Computed values

Within GGA-PBEsol, RuFe3Zn4 [P4/mmm] is found to have an atomic volume of 12 Å³/atom. Within HSE, tetragonal Zr2HgAl [P4/mmm] is found to have an atomic volume of 20 Å³/atom. As measured, C2H2N6O4 (P21/c) at ambient pressure has a volume of 11.47 Å³/atom (293 K, diffraction). Within BEEF-vdW, C2H2N6O4 [P21/c] (at 1.5 GPa) is found to have an atomic volume of 11 Å³/atom. Within MACE-MPA-0 (machine-learned potential), tetragonal Sc3CoIn2 [P4/mmm] (at 5 GPa) is found to have an atomic volume of 19 Å³/atom.